Calculated properties

| Formula | Space group | Case | experiment | Method | Remark | Result |
|---|---|---|---|---|---|---|
| V2O2ClBr | - | 2D slab, both in-plane lattice constants changed by +2.4% | - | GGA-PBEsol | - | Fermi-level density of states 0.785 states/eV per atom; spin polarization near EF 100 %; largest on-site spin moment 1.538 μB |
| Sr2HfTaO6 | I4/m | - | - | DFT-LDA | - | calculated bandgap 0.00 eV |
| GaAlO3 | R-3c | - | - | PW91 | - | V/N 9.5 Å³/atom |
| B2 CoAl | - | - | - | GGA-PBEsol | - | DOS near EF (about ±0.2 eV) 0.409 states/eV per atom; Fermi-surface average of vF 2.966 10⁵ m/s |
| HgZn3S3Se | P3m1 | +3% axial strain along [1-100] at fixed cross-section | - | optB88-vdW | - | hole effective mass (harmonic mean over directions) 0.350 m_0 |
| α-NiS | P63/mmc | +1.2% biaxial strain in the (0001) plane | unstrained NiS (P63/mmc): volume 13.71 Å³/atom (300 K, diffraction) | PET-OMat-S (machine-learned potential) | - | V/N 13.5 Å³/atom |
| Hf2GeSiO8 | Pm | - | - | PW91 | doubtful: it includes the strain energy of another functional's geometry | ΔEf -2.71 eV per atom |
| Pb3GeSSe2Te | - | 2D slab | - | PBE+rVV10L | doubtful | electron affinity 3.53 eV |
| Bi2ScAlO6 | P4/mmm | - | - | GLLB-SC | - | calculated direct band gap 3.035 eV |
| Ge2Bi3SbTe8 | - | sheet, +3% biaxial strain in its plane | - | GGA-PBEsol | - | electron affinity 4.65 eV |
| ZrHf2NbN4 | Cmmm | uniaxial strain ∥ [010]: +2.4% | - | GGA-PBE | - | DOS near EF (about ±0.2 eV) 0.369 states/eV per atom; E_strained − E_unstrained 10.22 meV atom⁻¹; uniaxial stress (tension positive) 11.50 GPa |
| NbMoSe4 | - | 2D slab | - | LDA+SOC | - | work function 5.76 eV |
| PdAu6AgIn2 | P3m1 | - | - | GGA-PBE | - | density ρ 13.05 g cm⁻³; ⟨dNN⟩ 2.759 Å |
| Sc2Ge2Te5 | P-3m1 | (11-20) biaxial strain, ε = +0.5% | - | r²SCAN+rVV10 | - | strain perpendicular to the (11-20) plane -0.232 % |
| H3Cu2O3Br | R-3m | - | - | SevenNet-l3i5 (machine-learned potential) | - | single-crystal elastic constant C11 84.54 GPa; single-crystal elastic constant C12 47.72 GPa; single-crystal elastic constant C13 55.37 GPa; single-crystal elastic constant C33 86.16 GPa; single-crystal elastic constant C44 -16.38 GPa |
| InS | - | sheet, on the lattice of InSe | - | GGA-PBE | - | ionisation energy 6.13 eV |
| Zr2WMoN4 | Cm | +1% biaxial strain in the (001) plane, other dimensions held | - | r²SCAN | - | ⟨dNN⟩ 2.217 Å; smallest first-neighbour distance of zirconium 2.250 Å; first-shell Zr bond distance (max.) 2.349 Å |
| ordered Ge0.5Si2.5N4 | Pm | - | - | r²SCAN | - | average ε∞ 4.163; static refractive index n(0) averaged over directions 2.040 |
| Hf3S2Se2Te2 | - | 2D slab | - | GGA-PBEsol | - | calculated bandgap 0.00 eV |
| W2MoReS8 | P3m1 | -2.4% biaxial strain in the (0001) plane | - | r²SCAN+rVV10 | - | DOS near EF (about ±0.4 eV) 0.209 states/eV per atom |
| double perovskite Ba2CoMoO6 | - | - | - | PBEsol+U | - | calculated bandgap 0.00 eV |
| L12 Ag3Au | - | - | - | GGA-PBE | - | density ρ 12.14 g cm⁻³; ⟨dNN⟩ 2.930 Å; a-axis lattice constant 4.144 Å; ⟨d⟩ from the Au site to its 12 NNs 2.930 Å |
| Pb2ZrNbO6 | P4mm | - | - | GGA-PBEsol | - | ΔEf -2.28 eV per atom |
| CdBeH2F2 | Cmmm | - | - | GGA-PBEsol | doubtful: it includes the strain energy of another functional's geometry | ΔEf -1.17 eV per atom |